DFT results

r2SCAN shifted to the HSE06 gap predicts that BaMg2(BO3)2 (P-1) has a refractive index at 43° from [001] at a wavelength of 589 nm of 1.58, an index of refraction at 34° to the a-axis for a wavelength of 589 nm of 1.63 and a principal refractive index at 589 nm (12° from b) of 1.63.

r2SCAN+rVV10 shifted to the HSE06 gap gives C24H30Cl2N2O6 (P-1) a principal refractive index at 589 nm (32° from b) of 1.52, an index of refraction at 32° to the a-axis for a wavelength of 589 nm of 1.80 and a refractive index at 13° from [001] at a wavelength of 589 nm of 1.87.

r2SCAN+U shifted to the HSE06 gap gives Sr2Co2O5 (Cm, no. 8) a refractive index at 4° from [001] at a wavelength of 589 nm of 2.08, a n (λ = 589 nm, E nearly ⊥ bc) of 2.19 and a refractive index along the b axis at 589 nm of 2.22.

r2SCAN+rVV10 shifted to the HSE06 gap gives Cs4LaAc3S8 (R-3m, no. 166) an ordinary-ray index of refraction at a wavelength of 589 nm of 2.20 and a RI at 589 nm (along c) of 2.12.

r2SCAN shifted to the HSE06 gap predicts that ordered Rb1.5Li0.5ZnF4 (P-3m1, no. 164) has an ordinary-ray index of refraction at a wavelength of 589 nm of 1.44 and a RI at 589 nm (along c) of 1.45.

r2SCAN shifted to the HSE06 gap predicts that PrNb3O9 (P21/c) has a refractive index at 10° from [001] at a wavelength of 589 nm of 2.23, an index of refraction at 12° to the a-axis for a wavelength of 589 nm of 2.29 and a refractive index along the b axis at 589 nm of 2.31.

r2SCAN shifted to the HSE06 gap predicts that Pb2BiSbO8 (Cmmm) has a refractive index along the a axis at 589 nm of 2.38, a refractive index along the b axis at 589 nm of 1.10 and a RI at 589 nm (along c) of 3.06.

r2SCAN+rVV10 shifted to the HSE06 gap predicts that Na2DyTmTe4 (P2/m, no. 10) has a refractive index n for 589 nm light polarised normal to (001) of 2.73, a refractive index along the b axis at 589 nm of 3.04 and a refractive index along the a axis at 589 nm of 3.04.

r2SCAN+U shifted to the HSE06 gap gives CoMnFeO4 (P4122, no. 91) an ordinary-ray index of refraction at a wavelength of 589 nm of 2.43 and a RI at 589 nm (along c) of 2.16.

r2SCAN+rVV10 shifted to the HSE06 gap predicts that SrAu2Te2 (I41/amd, no. 141) has an ordinary-ray index of refraction at a wavelength of 589 nm of 2.91 and a RI at 589 nm (along c) of 3.27.

r2SCAN shifted to the HSE06 gap gives LiP (P21/c, no. 14) an index of refraction at 41° to the a-axis for a wavelength of 589 nm of 3.38, a refractive index at 13° from [001] at a wavelength of 589 nm of 3.59 and a refractive index along the b axis at 589 nm of 3.85.

r2SCAN+rVV10 shifted to the HSE06 gap gives C8H14N4OS (P-1, no. 2) a principal refractive index at 589 nm (28° from b) of 1.56, an index of refraction at 28° to the a-axis for a wavelength of 589 nm of 1.78 and a refractive index at 43° from [001] at a wavelength of 589 nm of 1.96.

r2SCAN shifted to the HSE06 gap gives CuInHfS3 (Cmcm, no. 63) a refractive index along the a axis at 589 nm of 3.54, a refractive index along the b axis at 589 nm of 3.35 and a RI at 589 nm (along c) of 3.59.

r2SCAN+rVV10 shifted to the HSE06 gap predicts that Li2C2N8·2H2O (P-1, no. 2) has an index of refraction at 21° to the a-axis for a wavelength of 589 nm of 1.46, a refractive index at 42° from [001] at a wavelength of 589 nm of 1.80 and a principal refractive index at 589 nm (44° from b) of 1.87.

r2SCAN shifted to the HSE06 gap gives Ca(N3)2 (Fddd, no. 70) a refractive index along the a axis at 589 nm of 2.28, a refractive index along the b axis at 589 nm of 2.05 and a RI at 589 nm (along c) of 1.54.

r2SCAN+U+rVV10 shifted to the HSE06 gap predicts that RbCoCl3 (P63/mmc, no. 194) has an ordinary-ray index of refraction at a wavelength of 589 nm of 1.75 and a RI at 589 nm (along c) of 1.78. In the lab, it shows a refractive index of 1.668 (at 589 nm, in the basal plane, grain immersion in white light) and a refractive index of 1.74 (at 589 nm, along c, grain immersion in white light).